{"compound": "tetragonal magnesium fluoride", "system": "+0.5% biaxial strain in the (001) plane", "method": "PBEsol", "volume [Å³ per atom]": 11.0, "observed": "unstrained MgF2 (P42/mnm): volume 10.88 Å³/atom (diffraction)"}